Calculated properties

Formula & Space group & System & experimental value & Theory & Remark & Result \\
\hline
ordered W$_{0.5}$Mo$_{0.5}$Se$_{2}$ & P$\bar{6}$m2 & under biaxial strain of +2% in the (0001) plane, other dimensions fixed & W0.5Mo0.5Se2 (monolayer, P63/mmc): optical gap = 1.57 eV (monolayer, 300 K, photoluminescence) & HSE06@PBE & - & computed E$_{gap}$ 1.21 eV \\
MgCd$_{2}$SSe$_{2}$ & P$\bar{3}$m1 & keeping the MgPb$_{2}$SSe$_{2}$ lattice & - & PBE & without LO-TO splitting & ω$_{max}$(Γ) 217 1/cm \\
InAlO$_{3}$ & R3c & under biaxial strain of +0.5% in the (10$\bar{1}$0) plane & - & HSE06@PBE & - & computed E$_{gap}$ 3.77 eV \\
ordered Hf$_{0.5}$Zr$_{1.5}$CN & Cm & under biaxial strain of -3% in the (001) plane & - & PET-OMAD-S (machine-learned potential) & - & strain energy per atom 36.22 meV/atom; mean in-plane normal stress in the tension-positive convention -16.75 GPa \\
trigonal Te & - & ε = +3.6% along [0001], all other strain components zero & - & r²SCAN+rVV10 & - & strain energy per atom 9.693 meV/atom; σ (uniaxial, tension positive) 2.434 GPa \\
RbOH & Cmcm & under biaxial strain of -1% in the (001) plane & - & revPBE & doubtful: it relaxed to a cell whose proportions differ from the given one's by over 8%; without LO-TO splitting & ω$_{max}$(Γ) 3605 1/cm \\
CaCd$_{2}$As$_{2}$ & P$\bar{3}$m1 & - & - & PBEsol0 & - & computed lowest direct bandgap 1.560 eV \\
CdP$_{2}$O$_{6}$ & C2/c & - & CdP2O6 (Pbca): volume = 12.86 Å³/atom (diffraction) & LDA & - & volume per atom 12.5 Å3/atom \\